When SrCa3Mg4Si8O24 in P2 is calculated with r²SCAN+rVV10 (remark: without LO-TO splitting), the maximum zone-center phonon frequency (no LO-TO splitting) is 1156 cm⁻¹.

We ran r2SCAN meta-GGA on the (101) face of NdPd2Sn2 in P4/nmm and found that its E_vac − EF is 3.55 eV.

When TbCo9Si2 in I41/amd is calculated with r2SCAN meta-GGA, the ΔHf is -0.23 eV per atom.

We ran r²SCAN+rVV10 on the (201) face of Bi3SbS6 in P2_1/m and found that its specific surface energy is 0.36 J/m².

When BaY2O4 in Pnma is calculated with r2SCAN meta-GGA, the electronic part of the relative permittivity at the r²SCAN level is 4.00.

When Th3N4 (R-3m) is measured, the volume is 16.96 Å³/atom (diffraction). When Th3N4 in R-3m is calculated with r²SCAN, at 300 K with vibrations, the mean atomic volume at T = 300 K (r²SCAN, lattice vibrations included) is 17.15 Å³/atom.

When MgHf3O in Cmcm is calculated with the bands' velocities (r²SCAN, with PBEsol's spin-orbit correction), the r2SCAN plasma energy including any spin-orbit correction is 3.10 eV.

We ran r²SCAN, calibrated on Fe3NiP4 in Pm (element: Fe) and found that its ⁵⁷Fe Mössbauer isomer shift δ is 0.29 mm/s.

We ran r2SCAN meta-GGA on the (101) face of Mn2CoAl2B2 in Cmmm and found that its specific surface energy is 2.14 J/m².

We ran r2SCAN meta-GGA on the (111) surface of FeBe5 in F-43m and found that its specific surface energy is 2.05 J/m².

When W3Ni2N in P4132 is calculated with r2SCAN meta-GGA, the density is 15.62 g cm⁻³, the decomposition energy (negative if stable) is 0 meV/atom, the cohesive energy per atom is 6.52 eV per atom and the Fermi-level density of states is 0.39 per eV per atom.

When GdBiTe3 in R3m is calculated with HSE06 hybrid DFT, the calculated minimum vertical gap between the valence and conduction bands is 1.42 eV.

We ran GW (G0W0 from r²SCAN) on AgAuCl4 in C2/c (start: r²SCAN) and found that its calculated VBM–CBM gap is 2.14 eV.

We ran r2SCAN meta-GGA on Fe3Co in P4/mmm and found that its middle principal plasma frequency normalised by the highest is 0.95, its α_sol (flat surface) is 39 %, its T_vis (daylight, 10 nm thick film) is 24 %, its negative of the ratio of the real to the imaginary part of the permittivity at 633 nm is 0.04, its power reflection coefficient at 633 nm is 53 % and its 633 nm reflectivity contrast between light polarizations is 2 points.

We ran r2SCAN meta-GGA on Nd4Pd3Ga in Pmm2 (remark: 4f moments left out) and found that its magnetic moment is 0.00 μB per atom.

When Sr4Cd2N in I41/amd is calculated with r2SCAN meta-GGA, the magnetic moment is 0.00 μB per atom.